Relaxed structures from a DFT study of Sc on Cd's site in CdTe (F-43m)

They can include metastable forms and reference structures, such as a clean host or a free molecule. Learned potentials proposed many of the starting structures, and made any amorphous part.

A periodic cell (Cd26ScTe27, charge +1), relaxed in r2SCAN+rVV10:
54
Lattice="9.7754 0 -9.7754 0 9.7754 -9.7754 9.7754 9.7754 0" pbc="T T T"
Te 11.358 11.374 -17.97
Te 14.662 14.655 -17.912
Te 17.906 17.916 -17.904
Cd 13.047 9.773 -16.275
Te 11.406 8.154 -14.651
Te 14.667 11.415 -14.663
Te 11.416 14.647 -14.675
Te 17.913 14.652 -14.657
Te 14.662 17.912 -14.663
Te 8.152 11.397 -14.65
Cd 6.525 6.528 -13.025
Cd 9.778 9.782 -13.015
Cd 13.027 13.03 -13.023
Te 11.397 4.902 -11.399
Te 8.14 8.147 -11.408
Te 14.652 8.151 -11.403
Te 4.899 11.404 -11.391
Te 11.402 11.403 -11.4
Te 17.953 11.385 -11.369
Te 8.155 14.654 -11.4
Te 14.659 14.659 -11.413
Te 11.43 17.919 -11.417
Cd 9.774 6.549 -9.776
Cd 6.531 9.781 -9.772
Cd 13.017 9.781 -9.774
Cd 9.776 13.031 -9.771
Sc 9.767 19.482 -9.784
Cd 6.493 3.291 -9.748
Cd 3.294 6.504 -9.732
Te 8.147 4.899 -8.156
Te 14.649 11.399 -8.156
Te 11.404 8.143 -8.144
Te 4.898 8.155 -8.139
Te 8.151 11.398 -8.146
Te 11.397 14.658 -8.149
Cd 6.482 0.049 -6.484
Cd 3.258 3.269 -6.517
Cd 9.737 3.286 -6.503
Cd 0.032 6.501 -6.475
Cd 6.516 6.519 -6.508
Cd 13.029 6.532 -6.525
Cd 9.773 9.775 -6.525
Cd 6.531 13.031 -6.527
Te 4.888 4.877 -4.889
Te 8.154 8.14 -4.889
Te 11.398 11.398 -4.902
Cd 3.299 0.056 -3.29
Cd 0.038 3.287 -3.275
Cd 6.518 3.268 -3.256
Cd 3.267 6.518 -3.263
Cd 9.764 6.488 -3.286
Cd 6.502 9.759 -3.276
Cd 3.271 3.293 -0.026
Cd 6.487 6.499 -0.032

A periodic cell (Cd26ScTe27, charge -1), relaxed in r2SCAN+rVV10:
54
Lattice="9.7754 0 -9.7754 0 9.7754 -9.7754 9.7754 9.7754 0" pbc="T T T"
Te 11.381 11.378 -17.967
Te 14.672 14.671 -17.926
Te 17.93 17.959 -17.93
Cd 16.297 13.051 -16.297
Te 11.413 8.158 -14.662
Te 8.167 11.406 -14.652
Te 14.665 11.43 -14.671
Te 11.427 14.66 -14.686
Te 17.925 14.67 -14.67
Te 14.672 17.94 -14.677
Cd 6.531 6.539 -13.044
Cd 9.787 9.777 -13.022
Cd 13.035 13.044 -13.034
Te 11.412 4.884 -11.405
Te 8.156 8.139 -11.405
Te 14.661 8.158 -11.415
Te 4.919 11.404 -11.398
Te 11.409 11.41 -11.409
Te 17.955 11.387 -11.388
Te 8.168 14.68 -11.41
Te 14.679 14.666 -11.425
Te 11.421 17.943 -11.424
Cd 6.514 3.281 -9.771
Cd 3.3 6.521 -9.772
Cd 9.781 6.515 -9.777
Cd 6.546 9.776 -9.767
Cd 13.025 9.777 -9.785
Cd 9.781 13.042 -9.784
Te 11.404 8.142 -8.156
Te 8.151 11.421 -8.152
Te 14.65 11.411 -8.166
Te 11.404 14.679 -8.167
Te 8.15 4.885 -8.148
Te 4.901 8.157 -8.145
Cd 6.505 0.071 -6.506
Cd 3.254 3.284 -6.529
Cd 9.774 3.274 -6.515
Cd 0.025 6.526 -6.505
Cd 6.516 6.521 -6.512
Cd 13.043 6.536 -6.534
Cd 3.282 9.786 -6.503
Cd 9.768 9.78 -6.543
Te 4.889 4.879 -4.889
Te 8.146 8.158 -4.901
Te 11.396 11.405 -4.914
Cd 3.292 0.068 -3.288
Cd 0.023 3.285 -3.28
Cd 6.535 3.282 -3.256
Cd 3.264 6.523 -3.263
Cd 9.776 6.514 -3.308
Cd 6.497 9.784 -3.286
Cd 3.288 3.278 -0.014
Cd 6.509 6.526 -0.026
Sc 9.784 9.759 -0.023

A periodic cell (Cd26ScTe27, net moment 1 μB), relaxed in r2SCAN+rVV10:
54
Lattice="9.7754 0 -9.7754 0 9.7754 -9.7754 9.7754 9.7754 0" pbc="T T T"
Te 11.39 11.397 -17.928
Te 14.652 14.648 -17.916
Te 17.885 17.884 -17.892
Cd 9.78 6.512 -16.266
Cd 13.04 9.797 -16.288
Te 11.406 8.151 -14.667
Te 8.147 11.402 -14.662
Te 14.664 11.413 -14.663
Te 11.41 14.644 -14.674
Te 17.917 14.65 -14.655
Te 14.662 17.917 -14.664
Cd 6.517 6.524 -13.031
Cd 13.037 6.53 -13.039
Cd 9.778 9.784 -13.028
Cd 16.287 9.789 -13.039
Cd 13.035 13.041 -13.025
Te 11.408 4.894 -11.405
Te 8.142 8.143 -11.408
Te 14.661 8.146 -11.408
Te 4.896 11.411 -11.406
Te 11.402 11.403 -11.401
Te 17.927 11.403 -11.409
Te 8.152 14.671 -11.402
Te 14.671 14.652 -11.407
Te 11.443 17.889 -11.433
Cd 6.517 3.266 -9.777
Cd 13.03 3.266 -9.772
Cd 3.282 6.515 -9.774
Cd 9.774 6.532 -9.774
Cd 16.271 6.51 -9.771
Cd 6.518 9.783 -9.773
Cd 13.034 9.783 -9.773
Cd 9.777 13.047 -9.771
Sc 9.767 19.481 -9.781
Te 8.139 4.891 -8.147
Te 4.89 8.147 -8.138
Te 11.406 8.142 -8.143
Te 8.149 11.4 -8.148
Te 14.654 11.409 -8.142
Te 11.399 14.673 -8.146
Cd 6.5 0.016 -6.503
Cd 3.249 3.275 -6.515
Cd 9.759 3.273 -6.517
Cd 6.519 6.529 -6.507
Cd 13.036 6.524 -6.516
Cd 9.775 9.779 -6.515
Cd 6.522 13.041 -6.522
Te 4.887 4.884 -4.887
Te 8.149 8.143 -4.879
Te 11.401 11.401 -4.887
Cd 3.28 0.018 -3.269
Cd 0.017 3.276 -3.259
Cd 6.528 3.275 -3.255
Cd 9.783 6.505 -3.276

A periodic cell (Cd63ScTe64, charge +1), relaxed in r2SCAN+rVV10:
128
Lattice="-13.0339 0 13.0339 0 13.0339 13.0339 -13.0339 13.0339 0" pbc="T T T"
Cd -3.284 3.286 0.027
Cd -6.514 6.519 0.005
Cd -9.741 9.749 0.033
Cd -3.294 0.038 3.293
Cd -6.527 3.27 3.262
Cd -0.034 3.284 3.278
Cd -9.772 6.516 3.264
Cd -3.266 6.528 3.266
Cd -13.007 9.75 3.295
Cd -6.512 9.775 3.27
Cd -9.753 13.016 3.282
Te -4.888 4.887 4.887
Te -8.145 8.145 4.89
Te -11.407 11.413 4.899
Te -14.66 14.662 4.9
Cd -6.516 0.009 6.517
Cd -9.769 3.268 6.506
Cd -3.264 3.269 6.527
Cd -13.028 6.519 6.521
Cd -6.515 6.517 6.519
Cd -0.002 6.516 6.513
Cd -16.293 9.781 6.528
Cd -9.767 9.775 6.522
Cd -3.261 9.771 6.514
Cd -13.034 13.037 6.541
Cd -6.516 13.033 6.517
Cd -9.78 16.294 6.523
Te -8.146 4.887 8.147
Te -4.885 8.146 8.149
Te -11.407 8.153 8.146
Te -8.146 11.413 8.148
Te -17.92 14.663 8.149
Te -14.656 17.923 8.148
Te -14.667 11.407 8.153
Te -11.403 14.667 8.152
Cd -9.738 0.04 9.74
Cd -0.02 9.745 9.743
Cd -3.281 13.01 9.75
Cd -13.002 3.286 9.753
Cd -6.507 3.27 9.773
Cd -16.29 6.527 9.777
Cd -9.767 6.529 9.767
Cd -3.259 6.514 9.771
Cd -19.54 9.78 9.778
Cd -13.032 9.782 9.777
Cd -6.521 9.773 9.768
Cd -16.289 13.041 9.78
Cd -9.779 13.033 9.779
Cd -13.036 16.292 9.78
Cd -6.525 16.292 9.776
Cd -9.774 19.544 9.778
Te -11.409 4.905 11.408
Te -14.666 8.155 11.402
Te -8.146 8.151 11.408
Te -17.914 11.406 11.404
Te -11.408 11.407 11.406
Te -4.898 11.412 11.407
Te -21.168 14.665 11.41
Te -14.661 14.664 11.408
Te -8.153 14.667 11.403
Te -17.917 17.926 11.409
Te -11.402 17.919 11.404
Te -14.656 21.175 11.408
Cd -9.753 3.289 13.004
Cd -13.034 6.548 13.034
Cd -6.519 6.519 13.03
Cd -3.291 9.748 13.004
Cd -16.291 9.78 13.038
Cd -9.779 9.782 13.03
Cd -19.527 13.037 13.036
Cd -13.034 13.036 13.034
Cd -6.541 13.037 13.033
Cd -16.288 16.293 13.033
Cd -9.779 16.291 13.038
Cd -13.033 19.533 13.035
Sc -13.035 26.042 13.031
Te -24.461 14.644 14.639
Te -14.661 4.904 14.657
Te -17.924 8.153 14.663
Te -11.402 8.155 14.665
Te -21.169 11.413 14.663
Te -14.661 11.408 14.66
Te -8.153 11.405 14.664
Te -17.916 14.668 14.666
Te -11.406 14.661 14.662
Te -4.9 14.663 14.658
Te -21.182 17.922 14.667
Te -14.663 17.919 14.667
Te -8.15 17.926 14.659
Te -17.925 21.179 14.672
Te -11.41 21.176 14.661
Te -14.661 24.448 14.661
Cd -9.778 6.527 16.29
Cd -13.037 9.781 16.289
Cd -6.527 9.78 16.29
Cd -16.29 13.032 16.29
Cd -9.779 13.039 16.29
Cd -19.543 16.295 16.291
Cd -13.03 16.291 16.29
Cd -16.29 19.546 16.292
Te -14.657 8.149 17.921
Te -17.918 11.409 17.925
Te -11.402 11.403 17.916
Te -21.179 14.671 17.922
Te -14.664 14.666 17.915
Te -8.146 14.662 17.919
Te -24.436 17.92 17.915
Te -17.919 17.923 17.925
Te -11.41 17.924 17.92
Te -21.177 21.178 17.922
Te -14.672 21.18 17.93
Te -17.925 24.431 17.924
Cd -9.773 9.78 19.541
Cd -13.033 13.034 19.528
Cd -16.287 16.292 19.545
Cd -19.55 19.551 19.55
Te -14.656 11.409 21.172
Te -17.92 14.67 21.181
Te -11.407 14.664 21.166
Te -21.179 17.923 21.176
Te -14.666 17.922 21.183
Te -24.428 21.176 21.175
Te -17.924 21.179 21.179
Te -21.175 24.432 21.178
Te -17.921 17.922 24.433
Te -21.175 21.181 24.431
Te -24.436 24.447 24.442
Te -14.643 14.644 24.458

A periodic cell (Cd26ScTe27, charge +1), relaxed in HSE06:
54
Lattice="9.7754 0 -9.7754 0 9.7754 -9.7754 9.7754 9.7754 0" pbc="T T T"
Te 11.358 11.374 -17.97
Te 14.662 14.655 -17.912
Te 17.906 17.916 -17.904
Cd 13.047 9.773 -16.275
Te 11.406 8.154 -14.651
Te 14.667 11.415 -14.663
Te 11.416 14.647 -14.675
Te 17.913 14.652 -14.657
Te 14.662 17.912 -14.663
Te 8.152 11.397 -14.65
Cd 6.525 6.528 -13.025
Cd 9.778 9.782 -13.015
Cd 13.027 13.03 -13.023
Te 11.397 4.902 -11.399
Te 8.14 8.147 -11.408
Te 14.652 8.151 -11.403
Te 4.899 11.404 -11.391
Te 11.402 11.403 -11.4
Te 17.953 11.385 -11.369
Te 8.155 14.654 -11.4
Te 14.659 14.659 -11.413
Te 11.43 17.919 -11.417
Cd 9.774 6.549 -9.776
Cd 6.531 9.781 -9.772
Cd 13.017 9.781 -9.774
Cd 9.776 13.031 -9.771
Sc 9.767 19.482 -9.784
Cd 6.493 3.291 -9.748
Cd 3.294 6.504 -9.732
Te 8.147 4.899 -8.156
Te 14.649 11.399 -8.156
Te 11.404 8.143 -8.144
Te 4.898 8.155 -8.139
Te 8.151 11.398 -8.146
Te 11.397 14.658 -8.149
Cd 6.482 0.049 -6.484
Cd 3.258 3.269 -6.517
Cd 9.737 3.286 -6.503
Cd 0.032 6.501 -6.475
Cd 6.516 6.519 -6.508
Cd 13.029 6.532 -6.525
Cd 9.773 9.775 -6.525
Cd 6.531 13.031 -6.527
Te 4.888 4.877 -4.889
Te 8.154 8.14 -4.889
Te 11.398 11.398 -4.902
Cd 3.299 0.056 -3.29
Cd 0.038 3.287 -3.275
Cd 6.518 3.268 -3.256
Cd 3.267 6.518 -3.263
Cd 9.764 6.488 -3.286
Cd 6.502 9.759 -3.276
Cd 3.271 3.293 -0.026
Cd 6.487 6.499 -0.032

A periodic cell (Cd26ScTe27, net moment 1 μB), relaxed in HSE06:
54
Lattice="9.7754 0 -9.7754 0 9.7754 -9.7754 9.7754 9.7754 0" pbc="T T T"
Te 11.409 11.408 -17.919
Te 14.651 14.647 -17.917
Te 17.87 17.881 -17.886
Cd 9.779 6.513 -16.27
Cd 13.041 9.796 -16.288
Te 11.405 8.15 -14.662
Te 8.144 11.403 -14.662
Te 14.663 11.411 -14.664
Te 11.407 14.648 -14.672
Te 17.919 14.652 -14.656
Te 14.662 17.915 -14.663
Cd 9.789 3.273 -13.034
Cd 6.519 6.525 -13.031
Cd 13.036 6.529 -13.036
Cd 9.776 9.786 -13.03
Cd 16.285 9.79 -13.04
Cd 13.033 13.039 -13.027
Te 11.406 4.892 -11.403
Te 8.145 8.145 -11.405
Te 14.66 8.146 -11.405
Te 4.892 11.409 -11.405
Te 11.403 11.402 -11.4
Te 17.909 11.415 -11.416
Te 8.148 14.665 -11.402
Te 14.671 14.651 -11.407
Te 11.458 17.885 -11.437
Cd 6.518 3.266 -9.775
Cd 13.03 3.265 -9.774
Cd 3.286 6.511 -9.773
Cd 9.775 6.528 -9.774
Cd 16.267 6.506 -9.771
Cd 6.516 9.786 -9.775
Cd 13.036 9.785 -9.771
Cd 9.777 13.046 -9.771
Sc 9.767 19.493 -9.781
Te 8.142 4.89 -8.148
Te 4.892 8.148 -8.141
Te 11.403 8.144 -8.146
Te 8.149 11.4 -8.148
Te 14.658 11.408 -8.144
Te 11.404 14.667 -8.145
Cd 6.5 0.013 -6.503
Cd 3.254 3.272 -6.515
Cd 9.764 3.27 -6.517
Cd 6.519 6.527 -6.511
Cd 13.033 6.524 -6.517
Cd 9.777 9.783 -6.513
Cd 6.523 13.04 -6.52
Te 4.887 4.885 -4.887
Te 8.148 8.144 -4.884
Te 11.405 11.403 -4.888
Cd 3.279 0.015 -3.269
Cd 6.524 3.272 -3.256
Cd 9.783 6.509 -3.273

A periodic cell (Cd26ScTe27, charge -1), relaxed in HSE06:
54
Lattice="9.7754 0 -9.7754 0 9.7754 -9.7754 9.7754 9.7754 0" pbc="T T T"
Te 11.387 11.382 -17.958
Te 14.667 14.667 -17.926
Te 17.935 17.955 -17.935
Cd 9.792 6.526 -16.281
Cd 13.055 9.789 -16.281
Cd 16.295 13.052 -16.296
Te 11.414 8.154 -14.667
Te 8.162 11.406 -14.657
Te 14.666 11.427 -14.673
Te 11.425 14.657 -14.688
Te 17.926 14.666 -14.666
Te 14.671 17.938 -14.675
Cd 16.277 9.789 -13.06
Cd 6.529 6.534 -13.042
Cd 9.79 9.78 -13.027
Cd 13.039 13.047 -13.039
Te 11.415 4.881 -11.41
Te 8.157 8.141 -11.405
Te 14.666 8.156 -11.416
Te 4.913 11.406 -11.405
Te 11.409 11.413 -11.408
Te 17.951 11.389 -11.396
Te 8.164 14.685 -11.414
Te 14.68 14.664 -11.421
Te 11.415 17.943 -11.421
Cd 6.518 3.275 -9.778
Cd 3.294 6.525 -9.78
Cd 9.782 6.512 -9.778
Cd 6.538 9.78 -9.769
Cd 13.03 9.78 -9.787
Cd 9.782 13.052 -9.784
Te 11.404 8.145 -8.156
Te 8.153 11.419 -8.154
Te 14.654 11.412 -8.161
Te 11.409 14.684 -8.162
Te 8.146 4.883 -8.147
Te 4.897 8.153 -8.145
Cd 6.509 0.057 -6.51
Cd 3.255 3.283 -6.528
Cd 9.778 3.27 -6.518
Cd 6.519 6.525 -6.513
Cd 13.042 6.531 -6.532
Cd 9.77 9.782 -6.535
Te 4.89 4.881 -4.891
Te 8.146 8.156 -4.897
Te 11.403 11.405 -4.908
Cd 3.288 0.056 -3.283
Cd 0.019 3.279 -3.276
Cd 6.535 3.281 -3.257
Cd 3.266 6.528 -3.264
Cd 9.783 6.517 -3.303
Cd 3.282 3.272 -0.009
Cd 6.51 6.526 -0.015
Sc 9.786 9.779 -0.021

A periodic cell (Cd26ScTe27, charge -1, net moment 2 μB), relaxed in HSE06 with forces of up to 0.15 eV/Å left:
54
Lattice="9.7754 0 -9.7754 0 9.7754 -9.7754 9.7754 9.7754 0" pbc="T T T"
Te 11.43 11.437 -17.918
Te 14.674 14.673 -17.928
Te 17.884 17.904 -17.89
Cd 9.781 6.53 -16.289
Te 11.413 8.149 -14.666
Te 8.159 11.409 -14.659
Te 14.668 11.422 -14.672
Te 11.421 14.666 -14.678
Te 17.926 14.673 -14.673
Te 14.672 17.929 -14.675
Cd 16.285 9.789 -13.053
Cd 6.528 6.538 -13.041
Cd 9.787 9.782 -13.029
Cd 13.036 13.05 -13.034
Te 11.463 17.895 -11.464
Te 11.417 4.888 -11.414
Te 8.157 8.142 -11.406
Te 14.665 8.151 -11.413
Te 4.91 11.407 -11.407
Te 11.408 11.413 -11.408
Te 17.908 11.445 -11.433
Te 8.157 14.678 -11.415
Te 14.672 14.67 -11.42
Cd 6.515 3.28 -9.786
Cd 3.286 6.527 -9.789
Cd 9.782 6.513 -9.778
Cd 16.29 6.528 -9.782
Cd 6.535 9.782 -9.773
Cd 13.033 9.783 -9.785
Cd 9.783 13.057 -9.783
Sc 9.783 19.516 -9.796
Te 4.898 8.148 -8.15
Te 11.405 8.145 -8.158
Te 8.155 11.418 -8.156
Te 14.658 11.412 -8.159
Te 11.413 14.678 -8.157
Te 8.145 4.888 -8.146
Cd 6.509 0.043 -6.509
Cd 3.258 3.28 -6.529
Cd 9.785 3.276 -6.516
Cd 6.519 6.526 -6.516
Cd 13.043 6.536 -6.53
Cd 3.276 9.787 -6.512
Cd 9.774 9.784 -6.533
Cd 6.527 13.054 -6.526
Te 4.892 4.883 -4.892
Te 8.149 8.15 -4.899
Te 11.406 11.409 -4.907
Cd 3.288 0.041 -3.284
Cd 0.008 3.283 -3.277
Cd 6.533 3.278 -3.258
Cd 3.267 6.529 -3.263
Cd 9.791 6.522 -3.291
Cd 3.282 3.278 -0.003

A periodic cell (Cd26ScTe27, charge +1), relaxed in DD-RSH-CAM:
54
Lattice="9.7754 0 -9.7754 0 9.7754 -9.7754 9.7754 9.7754 0" pbc="T T T"
Te 11.354 11.364 -17.972
Te 14.659 14.652 -17.915
Te 17.922 17.927 -17.921
Te 11.407 8.153 -14.657
Te 8.151 11.401 -14.655
Te 14.664 11.41 -14.664
Te 11.413 14.645 -14.676
Te 17.916 14.652 -14.656
Te 14.662 17.914 -14.663
Cd 6.524 6.528 -13.025
Cd 9.778 9.782 -13.019
Cd 13.028 13.03 -13.024
Te 11.401 4.898 -11.403
Te 8.143 8.147 -11.405
Te 14.66 8.15 -11.405
Te 4.896 11.407 -11.394
Te 11.402 11.402 -11.401
Te 17.96 11.372 -11.364
Te 8.153 14.661 -11.4
Te 14.664 14.656 -11.409
Te 11.409 17.929 -11.402
Cd 9.774 6.541 -9.775
Cd 6.528 9.782 -9.771
Cd 13.021 9.781 -9.775
Cd 9.776 13.032 -9.771
Sc 9.767 19.489 -9.784
Cd 6.499 3.285 -9.746
Cd 3.293 6.503 -9.736
Te 8.145 4.896 -8.151
Te 14.653 11.402 -8.154
Te 11.403 8.144 -8.146
Te 4.894 8.153 -8.138
Te 8.15 11.398 -8.146
Te 11.398 14.663 -8.148
Cd 6.487 0.049 -6.487
Cd 3.258 3.271 -6.516
Cd 9.74 3.281 -6.507
Cd 0.03 6.501 -6.478
Cd 6.515 6.521 -6.505
Cd 13.029 6.53 -6.524
Cd 3.27 9.774 -6.502
Cd 9.773 9.776 -6.523
Cd 6.529 13.031 -6.525
Te 4.888 4.88 -4.888
Te 8.15 8.144 -4.884
Te 11.398 11.4 -4.896
Cd 3.294 0.053 -3.285
Cd 0.034 3.283 -3.271
Cd 6.519 3.272 -3.256
Cd 3.268 6.521 -3.264
Cd 9.761 6.492 -3.287
Cd 6.504 9.764 -3.274
Cd 3.268 3.286 -0.026
Cd 6.488 6.498 -0.028

A periodic cell (Cd26ScTe27, net moment 1 μB), relaxed in DD-RSH-CAM:
54
Lattice="9.7754 0 -9.7754 0 9.7754 -9.7754 9.7754 9.7754 0" pbc="T T T"
Te 11.409 11.408 -17.922
Te 14.651 14.647 -17.917
Te 17.868 17.882 -17.886
Cd 9.777 6.514 -16.27
Cd 13.039 9.797 -16.289
Te 11.406 8.15 -14.663
Te 8.145 11.403 -14.662
Te 14.663 11.411 -14.664
Te 11.407 14.648 -14.672
Te 17.92 14.652 -14.656
Te 14.662 17.914 -14.663
Cd 9.787 3.271 -13.031
Cd 6.519 6.524 -13.031
Cd 13.036 6.529 -13.035
Cd 9.776 9.785 -13.031
Cd 16.287 9.791 -13.039
Cd 13.033 13.039 -13.028
Te 11.406 4.892 -11.403
Te 8.145 8.146 -11.404
Te 14.661 8.147 -11.406
Te 4.891 11.41 -11.404
Te 11.402 11.402 -11.4
Te 17.909 11.415 -11.413
Te 8.148 14.666 -11.403
Te 14.671 14.651 -11.407
Te 11.461 17.886 -11.437
Cd 6.519 3.265 -9.776
Cd 13.029 3.264 -9.773
Cd 3.286 6.51 -9.773
Cd 9.775 6.528 -9.774
Cd 16.266 6.505 -9.772
Cd 6.516 9.785 -9.775
Cd 13.036 9.784 -9.771
Cd 9.777 13.046 -9.771
Sc 9.767 19.493 -9.781
Te 8.142 4.89 -8.148
Te 4.891 8.149 -8.141
Te 11.403 8.144 -8.146
Te 8.149 11.4 -8.148
Te 14.659 11.408 -8.145
Te 11.404 14.668 -8.145
Cd 6.5 0.014 -6.502
Cd 3.254 3.271 -6.516
Cd 9.766 3.268 -6.52
Cd 6.518 6.527 -6.511
Cd 13.033 6.524 -6.517
Cd 9.777 9.782 -6.513
Cd 6.523 13.039 -6.52
Te 4.887 4.885 -4.887
Te 8.148 8.144 -4.883
Te 11.405 11.404 -4.888
Cd 3.279 0.016 -3.27
Cd 6.524 3.272 -3.255
Cd 9.784 6.51 -3.273

A periodic cell (Cd26ScTe27, charge -1), relaxed in DD-RSH-CAM:
54
Lattice="9.7754 0 -9.7754 0 9.7754 -9.7754 9.7754 9.7754 0" pbc="T T T"
Te 11.378 11.374 -17.968
Te 14.667 14.667 -17.927
Te 17.946 17.962 -17.946
Cd 9.79 6.528 -16.283
Cd 13.053 9.791 -16.284
Cd 16.295 13.052 -16.296
Te 11.414 8.155 -14.669
Te 8.162 11.407 -14.658
Te 14.665 11.427 -14.673
Te 11.425 14.657 -14.688
Te 17.926 14.667 -14.666
Te 14.671 17.939 -14.675
Cd 16.279 9.791 -13.058
Cd 6.528 6.533 -13.043
Cd 9.79 9.78 -13.027
Cd 13.039 13.046 -13.039
Te 11.415 4.88 -11.41
Te 8.157 8.141 -11.405
Te 14.667 8.157 -11.416
Te 4.912 11.405 -11.404
Te 11.408 11.414 -11.407
Te 17.96 11.38 -11.386
Te 8.165 14.688 -11.413
Te 14.681 14.664 -11.421
Te 11.403 17.95 -11.409
Cd 6.519 3.272 -9.78
Cd 3.292 6.526 -9.782
Cd 9.782 6.511 -9.778
Cd 6.538 9.78 -9.769
Cd 13.03 9.78 -9.787
Cd 3.281 13.045 -9.783
Cd 9.782 13.053 -9.784
Te 11.404 8.146 -8.156
Te 8.153 11.421 -8.154
Te 14.655 11.412 -8.161
Te 11.408 14.687 -8.162
Te 8.147 4.882 -8.147
Te 4.896 8.154 -8.146
Cd 6.512 0.055 -6.513
Cd 3.254 3.282 -6.529
Cd 9.781 3.268 -6.518
Cd 6.518 6.526 -6.512
Cd 13.043 6.53 -6.531
Cd 9.77 9.782 -6.535
Te 4.89 4.881 -4.89
Te 8.147 8.157 -4.895
Te 11.403 11.405 -4.907
Cd 3.284 0.053 -3.28
Cd 0.016 3.276 -3.275
Cd 6.535 3.281 -3.256
Cd 3.266 6.528 -3.263
Cd 9.785 6.518 -3.302
Cd 6.511 6.527 -0.015
Sc 9.786 9.78 -0.021

A periodic cell (Cd26ScTe27, charge -1, net moment 2 μB), relaxed in DD-RSH-CAM:
54
Lattice="9.7754 0 -9.7754 0 9.7754 -9.7754 9.7754 9.7754 0" pbc="T T T"
Te 11.431 11.419 -17.922
Te 14.667 14.667 -17.928
Te 17.893 17.915 -17.913
Cd 9.785 6.534 -16.292
Te 11.414 8.154 -14.67
Te 8.161 11.409 -14.665
Te 14.667 11.424 -14.673
Te 11.416 14.666 -14.679
Te 17.93 14.672 -14.671
Te 14.672 17.936 -14.675
Cd 16.284 9.793 -13.053
Cd 6.528 6.54 -13.042
Cd 9.786 9.784 -13.032
Cd 13.036 13.047 -13.037
Te 11.415 4.883 -11.412
Te 8.157 8.145 -11.405
Te 14.666 8.153 -11.416
Te 4.907 11.411 -11.41
Te 11.409 11.413 -11.409
Te 17.907 11.426 -11.431
Te 8.16 14.684 -11.414
Te 14.678 14.665 -11.419
Te 11.454 17.91 -11.438
Cd 6.519 3.274 -9.785
Cd 3.289 6.524 -9.787
Cd 9.783 6.513 -9.779
Cd 16.284 6.523 -9.784
Cd 6.531 9.784 -9.775
Cd 13.036 9.785 -9.783
Cd 9.783 13.056 -9.783
Sc 9.782 19.534 -9.794
Te 11.405 8.148 -8.157
Te 8.154 11.416 -8.155
Te 14.661 11.415 -8.156
Te 11.41 14.683 -8.159
Te 8.149 4.883 -8.149
Te 4.898 8.15 -8.147
Cd 6.516 0.034 -6.515
Cd 3.256 3.28 -6.527
Cd 9.784 3.27 -6.521
Cd 6.523 6.524 -6.517
Cd 13.042 6.538 -6.528
Cd 3.276 9.792 -6.515
Cd 9.776 9.785 -6.53
Cd 6.527 13.05 -6.525
Te 4.892 4.885 -4.892
Te 8.149 8.155 -4.894
Te 11.405 11.409 -4.901
Cd 3.281 0.032 -3.278
Cd 0.012 3.278 -3.273
Cd 6.535 3.278 -3.26
Cd 3.264 6.527 -3.264
Cd 9.789 6.529 -3.285
Cd 3.277 3.271 -0.004
